DFT results

crystal & symmetry & theory & volume [Å³ per atom] & experimental value \\
\hline
YbAuSi & P6$_3$/mmc, #194 & DFT (r2SCAN) & 20.9 & YbAuSi (Imm2): volume 19.49 Å³/atom (diffraction) \\